MS-PBEl run on TaNbInC (P-3m1) finished: density of states within about 0.2 eV of the Fermi level = 0.411 states/eV per atom
vdW-DF3-opt1 run on GaIr2Sc3 (No. 123) (remark: doubtful) finished: density of states within about 0.2 eV of the Fermi level = 0.384 states/eV per atom
r2SCAN+D3(BJ) run on CuRh2Ba (No. 166) finished: density of states within about 0.2 eV of the Fermi level = 0.904 states/eV per atom, mean Fermi velocity = 2.059 10⁵ m/s
DFT-r2SCAN run on OsLaGe3 (No. 107) finished: density of states within about 0.2 eV of the Fermi level = 0.370 states/eV per atom
r2SCAN+rVV10 run on SnHfS3Te (No. 156) finished: density of states within about 0.2 eV of the Fermi level = 0.216 states/eV per atom
AM05 run on Al3PtWTi (No. 38), -3% uniaxial strain along [010] finished: density of states within about 0.2 eV of the Fermi level = 0.322 states/eV per atom
DFT-r2SCAN run on Au5Nb (No. 65), -0.8% uniaxial strain along [001] finished: density of states within about 0.2 eV of the Fermi level = 0.783 states/eV per atom, energy relative to the unstrained cell = 0.050 meV/atom, uniaxial stress, positive in tension = -0.326 GPa
SCAN+rVV10 run on Ag2RhTi (No. 139) finished: density of states within about 0.2 eV of the Fermi level = 0.403 states/eV per atom, mean Fermi velocity = 4.112 10⁵ m/s
DFT-r2SCAN run on LaInSi2 (P-3m1), -3% biaxial strain in the (11-20) plane finished: density of states within about 0.2 eV of the Fermi level = 0.297 states/eV per atom, energy relative to the unstrained cell = 16.70 meV/atom, mean in-plane stress, positive in tension = -3.750 GPa
PBEsol+U run on MnBa2O3 (No. 71), on the lattice of Sr2MnO3 finished: density of states within about 0.2 eV of the Fermi level = 0.129 states/eV per atom, spin polarisation near the Fermi level = -5.16 %, largest spin moment on one atom = 3.647 μB
DFT-r2SCAN run on iron monoboride (FeB) (No. 63), +2.4% biaxial strain in the (001) plane, other dimensions held finished: density of states within about 0.2 eV of the Fermi level = 0.481 states/eV per atom, mean Fermi velocity = 3.625 10⁵ m/s, spin polarisation near the Fermi level = -48.40 %, largest spin moment on one atom = 2.167 μB, energy relative to the unstrained cell = 16.81 meV/atom, mean in-plane stress, positive in tension = 12.79 GPa; vs measured: unstrained FeB (Pnma): ordered moment = 1.1 μB (for Fe, 4 K, magnetisation)
DFT-r2SCAN run on Ti2Ta2Ru (I4/mmm), on the lattice of Ti2Mo2Ru finished: density of states within about 0.2 eV of the Fermi level = 1.039 states/eV per atom